DFT results

Within DFT-LDA, Mg2RuH6 (Fm-3m) (uniaxially strained by -1% along [111]) is found to have a theoretical smallest direct gap of 2.995 eV.
V2Sn3S6Se4 (P3m1) was studied in TM, where its spin polarisation near the Fermi level equals 72.49 % and its largest spin moment on one atom equals 1.255 μB.
CaMn2O3 (Cmmm) was studied in HSE06 hybrid DFT, where its theoretical band gap equals 0.00 eV.
Within DFT (PBEsol), Cs3NaNb4O12 (Im-3m) is found to have a theoretical smallest direct gap of 1.411 eV.
Within r2SCAN meta-GGA, Pd2CoSn4 (C2/m) ((001) biaxial strain, ε = +1.5%) is found to have a longest distance from Pd to its first shell of neighbours of 3.410 Å and a strain normal to the (001) plane of -1.848 %.
Mn2HfMoO8 (Cmmm) was studied in MACE-MPA-0 (machine-learned potential), where its lowest optical phonon at the zone centre (negative if imaginary) equals 48.16 cm⁻¹.
Within DFT (PBEsol), Hf2ZrTiN4 (C2/m) ((100) biaxial strain, ε = -1.5%) is found to have a volume of 10.8 Å³ per atom.
Within optB88-vdW, Fe3Pt2PdNi2 (Pmmm) is found to have a theoretical band gap of 0.00 eV.
W2MnPd9 (P4/mmm) was studied in PBEsol+DMFT, where its theoretical band gap equals 0.00 eV.
Within WC, Hg2CdSn2S5 (R3m) (remark: doubtful: it includes the strain energy of another functional's geometry) is found to have a formation energy of -0.56 eV per atom.
Within DFT (PBEsol), BaCa3Ge4O12 (Pm) ((100) biaxial strain, ε = -3.6%) is found to have a mean electron effective mass of 0.40 electron masses.
NaFeF6 (R-3) was studied in DFT (PBEsol), where its net magnetic moment equals 0.38 μB per atom.
PuIn3 (Pm-3m) was studied in HSE06 hybrid DFT (remark: not the ground state; doubtful), where its density of states within about 0.2 eV of the Fermi level equals 1.390 states/eV per atom, its spin polarisation near the Fermi level equals 66.13 % and its largest spin moment on one atom equals 5.211 μB.
Ba2SrZr2SnO9 (P-3m1) was studied in mTASK (remark: doubtful), where its hole mass (harmonic mean over directions) equals 1.254 m_e.
Within evGW0@r2SCAN, Si2H7NS (Cc) is found to have a theoretical smallest direct gap of 5.186 eV.
Within HSE06 hybrid DFT, ZrIr3B (Pm-3m) is found to have a theoretical band gap of 0.00 eV.
Within SCAN0, cubic perovskite sodium niobate is found to have a theoretical smallest direct gap of 4.957 eV. Measurements on NaNbO3 (Pbcm) find a smallest direct gap of 4.45 eV (295 K, spectroscopic ellipsometry).
Within SevenNet-l3i5 (machine-learned potential), Ga2BNP2 (Cm) is found to have an elastic Debye temperature of 429.6 K.
Within r2SCAN meta-GGA, delafossite AgScO2 is found to have a bulk modulus of 137 GPa.
Within SG4, AgZnNbO4 (I-4) (+1.5% biaxial strain in the (001) plane, other dimensions held) is found to have a theoretical smallest direct gap of 2.573 eV.
PuNi3 (Pm-3m) was studied in r2SCAN meta-GGA (remark: doubtful), where its elastic constant C44 equals 7.09 GPa, its largest spin moment on one atom equals 4.210 μB, its Poisson's ratio (Hill average) equals 0.448, its longitudinal speed of sound in a polycrystal equals 3.533 km/s, its transverse speed of sound in a polycrystal equals 1.082 km/s and its elastic Debye temperature equals 152.5 K.
Within r2SCAN meta-GGA, GeSi4C4Sn (I-4) is found to have an elastic Debye temperature of 762.7 K.
calcium oxide (Pm-3m) (2 GPa) was studied in HSE06 hybrid DFT, where its theoretical band gap equals 4.49 eV. In experiments on CaO (Fm-3m) at ambient pressure, the band gap is 6.9 eV (direct, optical).
Pb2MgZnTe4 (Pmmm) was studied in r2SCAN meta-GGA, where its density equals 6.932 g/cm³, its mean distance to the nearest neighbour equals 3.103 Å, its lattice constant a equals 4.416 Å, its lattice constant b equals 6.218 Å, its lattice constant c equals 8.850 Å and its mean distance from the Te site to its 6 nearest neighbours equals 3.120 Å.
Within MACE-MPA-0 (machine-learned potential), CuZn2Ge (P63/mmc) is found to have a shear modulus (Hill average) of 9.13 GPa, a Young's modulus (Hill average) of 26.43 GPa, an elastic constant C11 of 100.3 GPa, an elastic constant C12 of 94.15 GPa, an elastic constant C13 of 56.90 GPa and an elastic constant C33 of 135.2 GPa.
Cd3Zn2Te5 (I-4m2) was studied in PET-OMAD-S (machine-learned potential), where its bulk modulus equals 42 GPa.
Bi2Pb2O7 (Fd-3m) was studied in HSE06 hybrid DFT, where its volume equals 14.6 Å³ per atom.
Within DFT (PBEsol), HfTi3Si2C6 (P3m1) (uniaxially strained by +1.6% along [11-20]) is found to have a theoretical smallest direct gap of 0.804 eV.
LaSnO2Br (I4mm) was studied in SevenNet-l3i5+D3(BJ) (machine-learned potential) (remark: without LO-TO splitting), where its highest zone-center phonon frequency equals 428 cm⁻¹.
Within r2SCAN meta-GGA, K5H4F (R-3m) is found to have a volume of 21.6 Å³ per atom.
Ag3Rh3Ir6Al4 (Cm) (2 GPa) was studied in r2SCAN+SOC, where its theoretical band gap equals 0.00 eV.
MnFePt2Ni4 (Pmm2) ((001) biaxial strain, ε = +1.6%) was studied in DFT (PBEsol), where its net magnetic moment equals 1.21 μB per atom.